DFT results

formula; space group; measured; method; remark; energy of formation [eV per atom]
trigonal BaSrMgH6; #156; -; WC; -; -0.60
V2AlC; R3m; V2AlC (P63/mmc): formation enthalpy = -188 kJ/mol (give or take 0.037, at 298 K, from a reaction's equilibrium temperature); r2SCAN; -; -0.60
orthorhombic CaIrSn2; #63; -; LDA; doubtful: it includes the strain energy of another functional's geometry; -0.63
orthorhombic Ta5Bi; #65; -; BEEF-vdW; doubtful: it includes the strain energy of another functional's geometry; 0.21
tetragonal LaAlO; #129; -; HSE06; -; -2.01
tetragonal Ti3Mo4; #139; -; PET-MAD-S 1.6 (machine-learned potential); -; -0.12
monoclinic Au7Al3; #12; -; r2SCAN; doubtful: this method may have relaxed the cell to another structure than the given one; -0.26
monoclinic NiCuAl4; #12; -; LDA; -; -0.22
1T-PtS2; P-3m1; formation enthalpy = -108.8 kJ/mol, or -0.3759 eV/atom; SevenNet-l3i5 (machine-learned potential); doubtful: it includes the strain energy of another functional's geometry; -0.34
Ti3Mn2Pd; P4/mmm; -; OFR2; doubtful: it includes the strain energy of another functional's geometry; -0.44
orthorhombic Pb2HfZrF12; #21; -; WC; doubtful: it includes the strain energy of another functional's geometry; -3.28
rhombohedral TaPtNi2Al4; #160; -; r2SCAN; -; -0.54
Ga3Al4P6As; R3m; -; MACE-MPA-0 (machine-learned potential); -; -0.53
monoclinic CaPbHgO2Cl2; #8; -; WC; -; -1.69
cubic PdF2; #205; formation enthalpy = -495 kJ/mol (cubic (fluorite-type)); vdW-DF-cx; doubtful: it includes the strain energy of another functional's geometry; -1.03
rhombohedral Ca3CdO4; #166; -; SevenNet-0 (machine-learned potential); -; -2.51